DFT results

| Compound | Space group | Case | Method | Remark | Result | experimental value |
|---|---|---|---|---|---|---|
| orthorhombic Cd3MgS2Se2 | No. 38 | - | LDA | - | electron band mass 0.12 m₀ | - |
| monoclinic Mn2CuAuSb2 | No. 8 | - | PBE | - | lattice constant a 7.642 Å; length of lattice vector b 4.440 Å; unit-cell edge length c 7.675 Å; crystal density 8.268 g/cm³; average nearest-neighbour interatomic distance 2.658 Å; β (conventional cell) 108.7 ° | - |
| tetragonal AuCs2SbI6 | No. 123 | - | PET-MAD-S 1.6 (machine-learned potential) | - | bulk elastic modulus 20 GPa | - |
| rhombohedral ZnCdSeTe | No. 160 | +1% uniaxial deformation along [1-100] | PBEsol | - | softest optical mode frequency at q = 0 (negative if unstable) 37.87 cm-1 | - |
| orthorhombic CrZr2Si6 | No. 21 | - | PBE | - | crystal density 4.905 g/cm³; average nearest-neighbour interatomic distance 2.555 Å; lattice constant a 4.792 Å; length of lattice vector b 8.548 Å; unit-cell edge length c 6.661 Å; mean Zr-site bond distance (CN = 10) 2.768 Å | - |
| trigonal Zn2HgMgS4 | No. 156 | (0001) plane strained biaxially by -2.4% | PBE | - | (0001) out-of-plane strain 1.714 % | - |
| tetragonal CuGdLaO4 | No. 107 | ε_biax = +1.5% in the (001) plane, all other strains zero | PBE | doubtful | D(E) averaged from about 0.2 eV below to about 0.2 eV above EF 0.131 states/eV per atom; spin polarisation near the Fermi level 12.86 % | - |
| SrTiO3 | Amm2 | +0.8% uniaxial strain along [100] | PBEsol | - | atomic volume 11.9 Å^3/atom | unstrained SrTiO3 (Pm-3m): volume 11.91 Å³/atom (diffraction) |
| cubic CoCrBe2 | No. 225 | - | PBEsol | - | softest optical mode frequency at q = 0 (negative if unstable) 231.6 cm-1 | - |
| trigonal MgSnSeTe | No. 156 | - | PET-MAD-S 1.6 (machine-learned potential) | - | bulk elastic modulus 30 GPa | - |
| orthorhombic Si5CGe4 | No. 44 | - | GFN1-xTB (tight binding) | - | bulk elastic modulus 87 GPa | - |
| HfSiO4 | Cmmm | -0.75% uniaxial strain along [001] | PBE | - | lattice constant a 6.395 Å; length of lattice vector b 6.567 Å; unit-cell edge length c 2.949 Å; crystal density 7.255 g/cm³; average nearest-neighbour interatomic distance 1.861 Å; shortest Hf–neighbor distance in the first coordination shell 2.041 Å | unstrained HfSiO4 (tetragonal, I41/amd): density 7 g/cm³ (298 K) |
| trigonal Al4Te2SeS | No. 143 | - | r2SCAN+D3(BJ) | doubtful: it includes the strain energy of another functional's geometry | energy relative to the P3m1 ordering -4.157 meV per atom | - |
| Ag3SBr | R3 | - | PBEsol | without LO-TO splitting | highest Γ-point phonon frequency 270 cm-1 | - |
| tetragonal Ti2SrBaO6 | No. 123 | +0.5% uniaxial deformation along [001] | PET-OMat-S (machine-learned potential) | - | atomic volume 12.7 Å^3/atom | - |
| Ba2CaOsO6 | Fm-3m | - | WC | - | D(E) averaged from about 0.2 eV below to about 0.2 eV above EF 0.509 states/eV per atom; spin polarisation near the Fermi level 71.95 %; largest local magnetic moment (spin contribution) 0.945 Bohr magnetons | - |
| tetragonal ordered Ga0.5Al0.5Bi | No. 115 | uniaxial [001] strain of +2%, laterally clamped | LDA | without LO-TO splitting | highest Γ-point phonon frequency 293 cm-1 | - |
| trigonal GeSi4C | No. 156 | (0001) plane strained biaxially by -2% | PBEsol | - | lattice constant a 3.540 Å; unit-cell edge length c 9.145 Å; crystal density 3.296 g/cm³; average nearest-neighbour interatomic distance 2.120 Å; shortest Si–neighbor distance in the first coordination shell 1.904 Å; largest Si–ligand distance in the first coordination shell 2.368 Å | - |
| monoclinic ZrTaSe4 | No. 10 | - | PBE | doubtful: it includes the strain energy of another functional's geometry | ΔHf -1.05 eV per atom | - |
| hexagonal Al3Cu3Co2 | No. 187 | - | PBE | - | net magnetization 0.02 μB/atom | - |
| NiO | P42/mmc | - | LDA | without LO-TO splitting | highest Γ-point phonon frequency 695 cm-1 | NiO (R-3m): highest zone-centre phonon 398.6 cm⁻¹ (295 K, infrared reflectivity) |
| GeSi2 | Imma | - | PBEsol | - | bulk elastic modulus 85 GPa | - |
| Hf4TiN5 | I4/mmm | - | r2SCAN | - | atomic volume 11.2 Å^3/atom | - |
| hexagonal WSTe | No. 187 | - | r2SCAN | doubtful: it includes the strain energy of another functional's geometry | ΔHf -0.42 eV per atom | - |